{"compound": "B2 AlRu", "space_group": "Pm-3m", "measured": "shear modulus = 106 GPa (polycrystal, experimental column of Table 8), Young's modulus = 271 GPa (polycrystal, experimental column of Table 8)", "method": "DFT-PBE", "electronic DOS in a window of about ±0.2 eV centered on the Fermi energy [states/eV per atom]": 0.799, "average band velocity magnitude at EF [10⁵ m/s]": 5.531, "polycrystalline shear modulus in the Voigt-Reuss-Hill approximation [GPa]": 108.3, "VRH Young's modulus [GPa]": 275.9, "elastic stiffness constant C11 [GPa]": 316.2, "elastic stiffness constant C12 [GPa]": 146.4}
{"compound": "W₂CoB₂", "space_group": "Immm", "method": "DFT-PBE", "electronic DOS in a window of about ±0.2 eV centered on the Fermi energy [states/eV per atom]": 0.478}
{"compound": "Fe2Co3Ag3", "space_group": "P4mm", "system": "+1.5% uniaxial strain along [001], other dimensions held", "method": "DFT (LDA)", "electronic DOS in a window of about ±0.2 eV centered on the Fermi energy [states/eV per atom]": 0.797, "maximum local spin moment [Bohr magnetons]": 2.746, "E_strain [meV per atom]": 1.691, "uniaxial stress (tension positive) [GPa]": 3.097}
{"compound": "VS₂", "system": "2D form, on the lattice of NbS2", "method": "DFT (r2SCAN)", "conduction band minimum below the vacuum level [eV]": 6.28}
{"compound": "ScGaN2", "space_group": "R-3m", "method": "SevenNet-l3i5 (machine-learned potential)", "relative energy E_rel (reference: P4/mmm ordering) [meV per atom]": -24.21}
{"compound": "Sr₂TiSnO₆", "space_group": "Fm-3m", "method": "DFT-PBEsol", "remark": "doubtful", "direction-averaged hole mass mh (harmonic mean) [m₀]": 1.095}
{"compound": "Fe₂Co", "space_group": "Fmmm", "system": "-0.75% biaxial strain in the (010) plane", "method": "DFT-PBEsol", "mean atomic volume [Å3/atom]": 10.8}
{"compound": "In4Se3S", "space_group": "R3m", "system": "at 1 GPa", "method": "PBE+D3(BJ)", "mean atomic volume [Å3/atom]": 27.6}
{"compound": "TiMo", "space_group": "Pmm2", "method": "DFT (r2SCAN)", "electronic DOS in a window of about ±0.2 eV centered on the Fermi energy [states/eV per atom]": 1.037}
{"compound": "ordered HfSe₀.₂₅S₁.₇₅", "system": "2D form", "method": "HSE06@PBE", "calculated band gap [eV]": 1.90}
{"compound": "Pt2SSe3", "space_group": "Cm", "method": "PET-OMat-S (machine-learned potential)", "remark": "doubtful: it includes the strain energy of another functional's geometry", "enthalpy of formation [eV per atom]": -0.37}
{"compound": "SnO₂", "system": "2D form", "method": "hybrid DFT (HSE06)", "calculated min. direct gap [eV]": 4.733}
{"compound": "ordered Ge₀.₂₅Si₀.₇₅", "space_group": "R3m", "system": "at 0.5 GPa", "method": "DFT-PBE", "ΔV/V0 [%]": -0.602}
{"compound": "Ga2AlSb3", "space_group": "P3m1", "method": "DFT-PBE", "remark": "doubtful: the gap is so narrow that the bands may be inverted", "direction-averaged hole mass mh (harmonic mean) [m₀]": 0.055}
{"compound": "PtCu₂Al", "space_group": "R3m", "method": "PET-OMat-S (machine-learned potential)", "mean atomic volume [Å3/atom]": 13.4}
{"compound": "Ge3HfO8", "space_group": "P2/m", "method": "hybrid DFT (HSE06)", "calculated min. direct gap [eV]": 3.402}
{"compound": "Fe₂PtNi₅", "space_group": "P4/mmm", "method": "DFT-PBE", "magnetization M [μB per atom]": 1.19}
{"compound": "hexagonal TiB₂", "system": "at 12 GPa", "measured": "TiB2 (P6/mmm) at ambient pressure: volume = 8.55 Å³/atom (diffraction)", "method": "DFT-PBEsol", "mean atomic volume [Å3/atom]": 8.0}
{"compound": "In2GaP3", "space_group": "I-4m2", "system": "on the lattice of In2GaAs3", "method": "DFT-PBEsol", "remark": "doubtful: a control may not isolate what it is meant to, or may not be quite as described", "elastic stiffness constant C44 [GPa]": 41.31}
{"compound": "ordered In₀.₇₅Ga₀.₂₅P", "space_group": "R3m", "system": "+3% uniaxial strain along [0001]", "method": "DFT (LDA)", "average electron effective mass [m₀]": 0.04}
{"compound": "CuAu-ordered Ga2PAs", "space_group": "P-4m2", "system": "-2% biaxial strain in the (001) plane", "method": "DFT-PBE", "mean atomic volume [Å3/atom]": 22.1}
{"compound": "CdHgSSe", "space_group": "R3m", "method": "rSCAN", "remark": "doubtful: it includes the strain energy of another functional's geometry", "enthalpy of formation [eV per atom]": -0.48}
{"compound": "spinel CdCr₂Se₄", "system": "-2% uniaxial strain along [111]", "measured": "unstrained CdCr2Se4 (spinel, Fd-3m): saturation moment per atom = 0.803 μB", "method": "WC", "magnetization M [μB per atom]": 0.86}
{"compound": "Fe₃Ga", "space_group": "I4/mmm", "method": "DFT (LDA)", "remark": "not the ground state", "magnetization M [μB per atom]": 0.37}
{"compound": "face-centered cubic Cu", "measured": "transverse speed of sound = 2.27 km/s (approximate), Debye temperature = 343 K (compiled low-temperature limit), C11 = 168.4 GPa (single crystal, 300 K), C12 = 121.4 GPa (cubic, single crystal, 298 K)", "method": "DFT-PBE", "polycrystalline shear wave velocity [km/s]": 2.412, "θD from elastic constants [K]": 352.1, "elastic stiffness constant C11 [GPa]": 227.1, "elastic stiffness constant C12 [GPa]": 71.57, "elastic stiffness constant C13 [GPa]": 124.2, "elastic stiffness constant C33 [GPa]": 175.0}
{"compound": "In₄BP₅", "space_group": "Cm", "system": "-1% biaxial strain in the (001) plane", "method": "DFT (r2SCAN)", "lattice constant a [angstrom]": 12.99, "unit-cell parameter b [angstrom]": 3.920, "c lattice constant [angstrom]": 9.801, "ρ_calc [g/cc]": 4.696, "nearest-neighbor distance averaged over all atoms [angstrom]": 2.322, "smallest first-neighbour distance of indium [angstrom]": 2.505}
{"compound": "ordered Mg₀.₅Zn₀.₅SiSb₂", "space_group": "I-4", "method": "MACE-MPA-0 (machine-learned potential)", "K0 [GPa]": 47}
{"compound": "Mn₂Sb₂Te₅", "space_group": "P-3m1", "system": "+3% shear strain between [1-100] and [0001]", "method": "HSEsol", "magnetization M [μB per atom]": 1.11}
{"compound": "ordered W₀.₅Mo₀.₅O₃", "space_group": "P4/nmm", "method": "HSE06@PBE", "calculated min. direct gap [eV]": 1.796}
{"compound": "ordered Sn₀.₇₅Ge₀.₂₅Se", "space_group": "Pm", "system": "-0.5% biaxial strain in the (001) plane", "method": "r2SCAN+rVV10", "mean atomic volume [Å3/atom]": 26.1}
{"compound": "Rb₂HgF₄", "space_group": "I4/mmm", "system": "at 1.5 GPa", "method": "HSE06@PBE", "calculated min. direct gap [eV]": 5.321}
{"compound": "Bi₂S₃", "system": "2D form", "method": "HSE06@PBE", "calculated band gap [eV]": 1.70}